Calculated properties

Within GGA-PBEsol, C3Ga6N2 in R-3m is found to have a DOS within ~0.4 eV of EF of 0.068 states/eV per atom, a Hill shear modulus of 92.83 GPa, a Hill Young's modulus EH of 232.0 GPa, a stiffness matrix element C11 of 300.8 GPa, a stiffness matrix element C12 of 117.1 GPa and a stiffness matrix element C13 of 64.89 GPa.

Within r2SCAN+SOC, AuCuPd2Sn4 in P-31m is found to have a DOS within ~0.4 eV of EF of 0.352 states/eV per atom and a total energy with respect to the P-3m1-ordered phase of 9.119 meV per atom.

ordered BaMg0.25Zn0.75Ge in Imm2 was studied in AM05, where its DOS within ~0.4 eV of EF equals 0.330 states/eV per atom.

Within HSE, As6Cu6Hf2Zr in P-31m is found to have a DOS within ~0.4 eV of EF of 0.115 states/eV per atom.

Mo4CrW5Co2 in C2/m (on the lattice of Mo4Mn5CrCo2) was studied in r²SCAN, where its DOS within ~0.4 eV of EF equals 0.839 states/eV per atom, its Hill shear modulus equals 190.1 GPa, its Hill Young's modulus EH equals 516.2 GPa, its ν (Hill average) equals 0.358, its longitudinal sound velocity vl (polycrystalline) equals 7.136 km/s and its transverse acoustic velocity vT in polycrystalline form equals 3.360 km/s.

manganese aluminum in Imma (nonmagnetic calculation) was studied in optB86b-vdW, where its DOS within ~0.4 eV of EF equals 1.323 states/eV per atom.

Zr5TaRu8Ga2 in P2/m (+0.8% biaxial strain in the (100) plane) was studied in HISS, where its DOS within ~0.4 eV of EF equals 0.235 states/eV per atom.

ordered Ti0.5Zr0.5N in C2/m was studied in r²SCAN, where its DOS within ~0.4 eV of EF equals 0.387 states/eV per atom.

Pt2Se8SnTa in P2/m was studied in DFT-LDA, where its DOS within ~0.4 eV of EF equals 0.289 states/eV per atom.

Within DFT-LDA, CMoNNb in P4/mmm is found to have a DOS within ~0.4 eV of EF of 0.580 states/eV per atom.

Within GGA-PBEsol, Au5Cu5Sn2 in P2 is found to have a DOS within ~0.4 eV of EF of 0.291 states/eV per atom.

Within r2SCAN+D3(BJ), ordered LiGaSe1.75Te0.25 in P3m1 is found to have a DOS within ~0.4 eV of EF of 0.333 states/eV per atom.

Lu5TiZn6 in Immm (on the lattice of Y5TiZn6) was studied in r²SCAN, where its DOS within ~0.4 eV of EF equals 0.600 states/eV per atom, its spin polarization near the Fermi level equals 1.78 %, its Hill shear modulus equals 37.10 GPa, its Hill Young's modulus EH equals 91.45 GPa, its highest spin moment of any atom equals 1.459 μ_B and its ν (Hill average) equals 0.233.

Within r2SCAN+rVV10, Hf8Ni4As3P in Cm is found to have a DOS within ~0.4 eV of EF of 0.578 states/eV per atom.

Within HSE, manganese diboride in P6/mmm is found to have a DOS within ~0.4 eV of EF of 0.060 states/eV per atom and a highest spin moment of any atom of 3.319 μ_B. As measured, MnB2 (P6/mmm) has an ordered moment of 2.6 μB (powder, for Mn, neutron diffraction).

Co2GeMoSi2Ti3 in Pm was studied in HSE, where its DOS within ~0.4 eV of EF equals 0.353 states/eV per atom.

Hf2N6V3Zr in P-62m was studied in MS-B86bl, where its DOS within ~0.4 eV of EF equals 0.499 states/eV per atom.

Ga2Mn7O6 in C2/m was studied in vdW-DF-C09, where its DOS within ~0.4 eV of EF equals 0.534 states/eV per atom, its spin polarization near the Fermi level equals -6.08 % and its highest spin moment of any atom equals 3.839 μ_B.

Within MS-PBEl, Bi2SbTe4 in Imma is found to have a DOS within ~0.4 eV of EF of 0.371 states/eV per atom.

Cu3IrZn8 in Pm-3m was studied in DFT-LDA, where its DOS within ~0.4 eV of EF equals 0.369 states/eV per atom.

Within vdW-DF2, Co5Mn2Si in Pbam (remark: doubtful: the cells may differ in a second way, such as a distortion that only some of them made, so their differences needn't come from the stated change) is found to have a DOS within ~0.4 eV of EF of 1.081 states/eV per atom.

Within r2SCAN+D3(BJ), Ta4SeS11 in Pm (+2% biaxial strain in the (010) plane) is found to have a DOS within ~0.4 eV of EF of 0.177 states/eV per atom, an energy difference ΔE with respect to the unstrained lattice of 5.353 meV per atom and an average in-plane stress (tensile positive) of 1.983 GPa.

Within r²SCAN, Lu6As2Sb3Bi in C2/m (on the lattice of Y6As2Sb3Bi) is found to have a DOS within ~0.4 eV of EF of 0.108 states/eV per atom.

C6H14AgN4O12 in P-1 (+2% biaxial strain in the (001) plane) was studied in r2SCAN+D3(BJ) (remark: doubtful: the average over energy may be far from the value at the Fermi level itself, and can even change the other way), where its DOS within ~0.4 eV of EF equals 0.086 states/eV per atom.

Within GGA-PBEsol, Co6NiTi5 in Immm (+1.5% [010]/[100] shear strain) is found to have a DOS within ~0.4 eV of EF of 0.808 states/eV per atom, an energy difference ΔE with respect to the unstrained lattice of 0.612 meV per atom and a tangential stress of 1.077 GPa.

Within r²SCAN, HgMn5Se3Te3 in P3m1 is found to have a DOS within ~0.4 eV of EF of 0.070 states/eV per atom, a spin polarization near the Fermi level of -15.56 % and a highest spin moment of any atom of 4.490 μ_B.

B4Ta3W in Cm (Cm-ordered) was studied in GGA-PBEsol, where its DOS within ~0.4 eV of EF equals 0.280 states/eV per atom.

ordered SnS1.25Te0.75 in P3m1 (uniaxially strained by +1% along [1-100]) was studied in HSE06+D3(BJ), where its DOS within ~0.4 eV of EF equals 0.170 states/eV per atom.

Within GGA-PBEsol, Pb3Ti5 in P63/mcm (uniaxially strained by +2.4% along [0001], zero transverse strain) is found to have a DOS within ~0.4 eV of EF of 1.084 states/eV per atom, an energy difference ΔE with respect to the unstrained lattice of 6.201 meV per atom and a uniaxial stress (tension positive) of 4.464 GPa.

Ge6S5 in C2/m was studied in GGA-PBEsol, where its DOS within ~0.4 eV of EF equals 0.312 states/eV per atom.

Within MS-PBEl, MnAl12 in Im-3 (-0.75% uniaxial strain along [111]) is found to have a DOS within ~0.4 eV of EF of 0.268 states/eV per atom.

Within r²SCAN, Ga3PdSr2 in P63/mmc is found to have a DOS within ~0.4 eV of EF of 0.416 states/eV per atom and an energy difference ΔE with respect to the P-6m2 phase of 57.45 meV per atom.